First-principles data

Compound & Space group & System & Theory & Remark & Result & expt. \\
\hline
yttrium niobium oxide YNbO$_{4}$ & P$\bar{4}$m2, tetragonal & - & SevenNet-0 (machine-learned potential) & - & mean atomic volume 11.7 Å³/atom & YNbO4 (C2/c): volume = 12.22 Å³/atom (diffraction) \\
GeSSe & P3m1 & -2.4% biaxial strain in the (0001) plane & PBE+D3(BJ) & without LO-TO splitting & highest optical phonon frequency at Γ 367 cm^-1 & - \\
iron cobalt manganese oxide FeCoMn$_{4}$O$_{8}$ & F$\bar{4}$3m, cubic & - & PBE+U & - & largest on-site spin moment 4.190 Bohr magnetons & - \\
tantalum titanium carbide Ta$_{3}$TiC$_{4}$ & Pmmm, orthorhombic & - & LAK & doubtful: the k-mesh, or the interpolation on it, may be too coarse & N(E) within ~0.2 eV of E$_{F}$ 0.310 states/eV per atom & - \\
wurtzite MgSe & P6$_{3}$mc, hexagonal & - & LDA & doubtful: it includes the strain energy of another functional's geometry & ΔE relative to the ZB phase -5.35 meV per atom & - \\
GeHf2C2Sn & P3m1 & - & LDA & - & N(E) within ~0.2 eV of E$_{F}$ 0.330 states/eV per atom & - \\
ordered BaZr$_{0.5}$Ti$_{0.5}$O$_{3}$ & P4mm, tetragonal & - & HSE03 & - & calculated smallest valence-to-conduction band gap at the same k-point 3.838 eV & - \\
CuScW2O8 & P2 & - & PBE+U & - & mean atomic volume 11.9 Å³/atom & - \\
La-Pt compound LaPt$_{5}$ & P6/mmm, hexagonal & -1.6% strain applied along the [1$\bar{1}$00] axis & LDA & doubtful & N(E) within ~0.2 eV of E$_{F}$ 0.721 states/eV per atom & - \\
ordered ZnGa$_{1.5}$Al$_{0.5}$O$_{4}$ & R$\bar{3}$m, rhombohedral & - & PBEsol & - & ΔH$_{f}$ -2.09 eV/atom & - \\
rock-salt SnTe & Fm-3m & - & LDA & - & mean atomic volume 30.8 Å³/atom & volume = 31.45 Å³/atom (diffraction) \\
TaNbC & P3m1 & -1.5% uniaxial strain along [0001] & PET-OMAD-S (machine-learned potential) & - & strain-induced change in total energy 3.026 meV per atom; uniaxial tensile stress (negative in compression) -4.710 GPa & - \\
Y-Au compound YAu$_{3}$ & Pm$\bar{3}$m, cubic & - & r2SCAN & - & N(E) within ~0.2 eV of E$_{F}$ 0.463 states/eV per atom; Fermi velocity averaged over the Fermi surface 7.741 10⁵ m/s & - \\
ScGe$_{2}$SbTe$_{5}$ & P3m1, trigonal & - & LDA & - & directional harmonic mean hole mass ⟨1/m$_{h}$*⟩⁻¹ 0.136 m₀ & - \\
cesium lead tin iodide Cs$_{2}$PbSnI$_{6}$ & P4/mmm, tetragonal & - & PBE & - & mean atomic volume 51.4 Å³/atom & - \\
titanium zirconium molybdenum sulfide Ti$_{2}$ZrMoS$_{8}$ & C2/m, monoclinic & - & MACE-MPA-0 (machine-learned potential) & without LO-TO splitting & highest optical phonon frequency at Γ 338 cm^-1 & - \\
magnesium cadmium zinc oxide MgCd$_{3}$Zn$_{2}$O$_{6}$ & Cm, monoclinic & +1.6% biaxial (001) strain at constant perpendicular cell length & PBE & - & average nearest-neighbor distance 2.087 Å; minimum first-shell distance around Zn 1.992 Å; longest Zn bond length in the first coordination shell 2.065 Å & - \\
BiSbSTe$_{2}$ & - & isolated sheet, in-plane strain: +3%, biaxial & PBEsol & - & calculated smallest valence-to-conduction band gap at the same k-point 0.957 eV & - \\
TiSi$_{2}$O$_{6}$ & C2, monoclinic & +1.5% biaxial (001) strain at constant perpendicular cell length & PBE & - & average nearest-neighbor distance 1.654 Å; minimum first-shell distance around O 1.630 Å; longest O bond length in the first coordination shell 1.821 Å & - \\
MnAs2FeO6 & R3m & - & SevenNet-l3i5 (machine-learned potential) & - & mean atomic volume 13.5 Å³/atom & - \\
3C-SiC & F-43m & +0.5% biaxial strain in the (111) plane & GFN1-xTB (tight binding) & - & calculated smallest valence-to-conduction band gap at the same k-point 3.796 eV & unstrained SiC (cubic, F-43m): smallest direct gap = 6.0 eV (300 K) \\
Ni-Cu compound NiCu$_{7}$ & Fm$\bar{3}$m, cubic & biaxially strained by -1% in the (001) plane & GFN1-xTB (tight binding) & - & mean atomic volume 13.6 Å³/atom & - \\
ordered HfSn$_{0.5}$Si$_{0.25}$Ge$_{0.25}$O$_{4}$ & Pmmm, orthorhombic & -0.5% strain applied along the [010] axis & PBE & - & longest Si bond length in the first coordination shell 1.923 Å; mean strain normal to the load axis 0.091 % & - \\
ordered Mg$_{0.25}$Cd$_{0.25}$Zn$_{0.5}$S & P3m1, trigonal & -3% strain applied along the [0001] axis & PBEsol & - & cell length a 3.949 Å; unit-cell parameter c 12.50 Å; mass density 3.892 g/cm³; average nearest-neighbor distance 2.351 Å; minimum first-shell distance around S 2.300 Å; longest S bond length in the first coordination shell 2.493 Å & - \\